DFT results

According to r2SCAN, AgBaF6 (space group R-3m, #166) (remark: without LO-TO splitting) has an ω_max(Γ) of 515 cm^-1. At the PET-OMAD-S (machine-learned potential) level, AlCdAsTe (space group R3m, #160) (remark: without LO-TO splitting) shows an ω_max(Γ) of 312 cm^-1. According to SG4, rock salt ZrC (space group Fm-3m, #225) (+2% uniaxial deformation along [111], cell otherwise fixed) (remark: without LO-TO splitting) has an ω_max(Γ) of 440 cm^-1. In the lab, unstrained ZrC (Fm-3m) shows a zone-centre TO phonon of 13 THz (zone-centre optical mode, TO and LO not distinguished). According to SevenNet-0 (machine-learned potential), TiNbSi3C5 (space group P3m1) (remark: without LO-TO splitting) has an ω_max(Γ) of 802 cm^-1. At the LDA level, CrGe4 (space group Im-3m, #229) (remark: without LO-TO splitting) shows an ω_max(Γ) of 340 cm^-1. At the HSE06 level, LuPd (space group Cmcm) (remark: without LO-TO splitting) shows an ω_max(Γ) of 144 cm^-1. According to PET-OMAD-S+D3(BJ) (machine-learned potential), PbSi4C5 (space group I-4, #82) (remark: without LO-TO splitting) has an ω_max(Γ) of 831 cm^-1. According to PBEsol, WCaO4 (space group P2/c, #13) ((100) biaxial strain, ε∥ = +1.6%, ε⊥ = 0) (remark: without LO-TO splitting) has an ω_max(Γ) of 881 cm^-1. Experimentally, unstrained WCaO4 (scheelite, I41/a) has a highest zone-centre phonon of 912 cm⁻¹ (quoted from earlier observation). According to MACE-MPA-0 (machine-learned potential), EuOH (space group R-3m) (remark: without LO-TO splitting) has an ω_max(Γ) of 630 cm^-1. At the AM05 level, La3YO (space group Pm-3m) (at 1.5 GPa) (remark: without LO-TO splitting) shows an ω_max(Γ) of 304 cm^-1. According to PBEsol, AlNb2WC2 (space group P3m1, #156) (remark: without LO-TO splitting) has an ω_max(Γ) of 692 cm^-1. At the r2SCAN level, Ru3Pt (space group Pm-3m) (remark: without LO-TO splitting) shows an ω_max(Γ) of 187 cm^-1. According to PBEsol, Zn4MgSeTe4 (space group Imm2, #44) (uniaxial [001] strain of -1.2%) (remark: without LO-TO splitting) has an ω_max(Γ) of 301 cm^-1. According to PBEsol, 2H-SiC (uniaxial [11-20] strain of +0.5%) (remark: without LO-TO splitting) has an ω_max(Γ) of 827 cm^-1. As measured, unstrained SiC (3-layer polytype, F-43m) has a highest zone-centre phonon of 795 cm⁻¹ (Raman). At the SevenNet-l3i5 (machine-learned potential) level, CrMo4 (space group I4/m, #87) (remark: without LO-TO splitting) shows an ω_max(Γ) of 215 cm^-1. According to r2SCAN+D3(BJ), ordered BCl1.5I1.5 (space group Pm, #6) (P = 3 GPa) (remark: without LO-TO splitting) has an ω_max(Γ) of 916 cm^-1.